{"compound": "RbNiSbF6", "space_group": "P3", "method": "r²SCAN+U", "V/N [A^3/atom]": 17.1}
{"compound": "Sr2Rh3Sn4", "space_group": "Fmmm", "method": "r²SCAN", "V/N [A^3/atom]": 23.2}
{"compound": "Ba3Al3Si2", "space_group": "Cmcm", "method": "r²SCAN", "V/N [A^3/atom]": 29.9}
{"compound": "TlSe-type In0.5Ga0.5Se", "space_group": "I4/mcm", "method": "r²SCAN+rVV10", "V/N [A^3/atom]": 25.1}
{"compound": "UPtGe", "space_group": "Imm2", "experimental value": "volume = 19.36 Å³/atom (diffraction)", "method": "r²SCAN", "V/N [A^3/atom]": 20.1}
{"compound": "Lu2RuRh", "space_group": "Fm-3m", "method": "r²SCAN", "V/N [A^3/atom]": 18.3}
{"compound": "La3Ir7Zn2", "space_group": "R-3m", "method": "r²SCAN", "V/N [A^3/atom]": 18.2}
{"compound": "BaRhSn2", "space_group": "Cmcm", "method": "r²SCAN", "V/N [A^3/atom]": 26.9}
{"compound": "C17H15NO4S", "space_group": "P-1", "method": "r²SCAN+rVV10", "V/N [A^3/atom]": 9.2}
{"compound": "AgCoCl4", "space_group": "P2/c", "method": "r²SCAN+U+rVV10", "V/N [A^3/atom]": 22.3}
{"compound": "HfTaAl4", "space_group": "F-43m", "method": "r²SCAN", "V/N [A^3/atom]": 16.3}
{"compound": "Ni2CuGa2", "space_group": "P4/mbm", "method": "r²SCAN", "V/N [A^3/atom]": 12.4}
{"compound": "Pa(SO4)2Cl", "space_group": "P-3m1", "method": "r²SCAN", "V/N [A^3/atom]": 14.5}
{"compound": "Nb2Mo3", "space_group": "I4/mmm", "method": "r²SCAN", "V/N [A^3/atom]": 16.5}
{"compound": "LaAu2Al2", "space_group": "P4/nmm", "method": "r²SCAN", "V/N [A^3/atom]": 20.8}
{"compound": "Sc2Mg3Cu2", "space_group": "Cmmm", "method": "r²SCAN", "V/N [A^3/atom]": 19.7}
{"compound": "Tl3PbNi2F9", "space_group": "P-3m1", "method": "r²SCAN+U", "V/N [A^3/atom]": 16.0}
{"compound": "RbTlCuCl4", "space_group": "P21/m", "method": "r²SCAN+rVV10", "V/N [A^3/atom]": 28.2}
{"compound": "CaAg4As2", "space_group": "R-3m", "method": "r²SCAN", "V/N [A^3/atom]": 19.9}
{"compound": "Y2Pd2Zn15", "space_group": "R-3m", "method": "r²SCAN", "V/N [A^3/atom]": 15.5}
{"compound": "Ba2InTiTe5", "space_group": "Cmc21", "method": "r²SCAN+rVV10", "V/N [A^3/atom]": 34.5}
{"compound": "Fe2AsSe3", "space_group": "Pm", "method": "r²SCAN", "V/N [A^3/atom]": 16.5}
{"compound": "Ba5Cu2S6", "space_group": "Pbam", "method": "r²SCAN+rVV10", "V/N [A^3/atom]": 28.3}
{"compound": "Ag3ZnAl2", "space_group": "Imma", "method": "r²SCAN", "V/N [A^3/atom]": 16.0}
{"compound": "SrMg5Si2", "space_group": "Immm", "method": "r²SCAN", "V/N [A^3/atom]": 23.0}
{"compound": "Cs2ThU3O12", "space_group": "R-3m", "method": "r²SCAN", "V/N [A^3/atom]": 20.1}
{"compound": "Y4MgPd", "space_group": "F-43m", "method": "r²SCAN", "V/N [A^3/atom]": 27.9}
{"compound": "YRu2IrB", "space_group": "P4/mmm", "method": "r²SCAN", "V/N [A^3/atom]": 14.6}
{"compound": "TaNbCTe2", "space_group": "P3m1", "method": "r²SCAN+rVV10", "V/N [A^3/atom]": 19.8}
{"compound": "antimony(III) fluoride (SbF3)", "space_group": "C2/m", "experimental value": "SbF3 (Ama2): volume = 16.76 Å³/atom (diffraction)", "method": "r²SCAN+rVV10", "V/N [A^3/atom]": 15.5}
{"compound": "ScPdAgAu", "space_group": "I-4m2", "method": "r²SCAN", "V/N [A^3/atom]": 17.0}
{"compound": "CsNaGeF6", "space_group": "Pbcm", "method": "r²SCAN", "V/N [A^3/atom]": 16.0}